[HSE06] NaTeAsO5 [#2]: volume = 15.0 Å³ per atom
[r2SCAN+rVV10] iron monoaluminide [#74]: volume = 12.6 Å³ per atom; vs measured: FeAl (Pm-3m): volume 12.32 Å³/atom (diffraction)
[MACE-MPA-0 (machine-learned potential)] SrPd3CuAg [#194]: volume = 19.3 Å³ per atom
[PBEsol] V3Mo2Ru [#65]: volume = 13.7 Å³ per atom
[SevenNet-0 (machine-learned potential)] MAX-phase Zr2GaC: volume = 17.4 Å³ per atom
[r²SCAN] Ti6Cd2P [#189]: volume = 17.4 Å³ per atom
[HSE06] NiPtBi3 [#11]: volume = 23.1 Å³ per atom
[HSE06] alpha-quartz SiO2 [P3221]: volume = 13.1 Å³ per atom; vs measured: volume 12.58 Å³/atom (diffraction)